NiCu₄Al₂ (space group Cm), (010)-oriented surface, 8.9 Å thick film | HSEsol | theoretical band gap: 0.00 eV
CaMn₂NP (space group Cmcm), (100)-oriented surface, 5.3 Å thick film | hybrid DFT (HSE06) | theoretical band gap: 0.00 eV
BiSbSe2Cl2 (space group Pm) | r2SCAN+D3(BJ) | theoretical band gap: 1.25 eV
CdHg₄S₂Se₃ (space group I4̄m2), (100)-oriented surface, 8.5 Å thick film | DFT-LDA | theoretical band gap: 0.84 eV
ZrMo2O8 (space group C2/m) | SG4 | theoretical band gap: 2.93 eV
Ni₂CuSb, (110)-oriented slab, approx. thickness 10 Å, Au instead of the outermost Cu | hybrid DFT (HSE06) | theoretical band gap: 0.00 eV
MgLaPd₂Ge₂ (space group P3̄m1), (101̄0)-oriented surface, 3.7 Å thick film | hybrid DFT (HSE06) | theoretical band gap: 0.00 eV
YAl₂ (yttrium dialuminide) (space group I4₁/amd) | PBEsol+SOC | theoretical band gap: 0.00 eV [experimental value: YAl2 (Fd-3m): band gap = 0 eV (a metal, no gap)]
Zr₅GeN₈ (space group I4̄) | M06 | theoretical band gap: 2.82 eV
AlIn₃N₄ (space group Pm3̄m) | hybrid DFT (HSE06) | theoretical band gap: 1.68 eV
Hf₄ZrSe₁₀ (space group C2/m) | rVV10 | theoretical band gap: 0.37 eV
Ca₂ZnNAs (space group P2₁/m), (100)-oriented surface, 6.3 Å thick film | hybrid DFT (HSE06) | theoretical band gap: 1.00 eV
β-magnesium silicide, (111)-oriented surface, 11.0 Å thick film | r2SCAN+rVV10 | theoretical band gap: 0.78 eV [experimental value: bulk Mg2Si (antifluorite, Fm-3m): band gap = 0.77 eV (0 K, indirect)]
ScAlGe, (100)-oriented slab, approximately 8 Å thick, indexed in the unit cell of the ordered structure | hybrid DFT (HSE06) | theoretical band gap: 0.00 eV
Y₃Se₂S₂ (space group C2/m), (001)-oriented surface, 20.4 Å thick film | WC | theoretical band gap: 0.00 eV
Co₂PtNi₃Al₆, (100)-oriented slab, ~12 Å thick ({102} of the parent tetragonal lattice) | hybrid DFT (HSE06) | theoretical band gap: 0.00 eV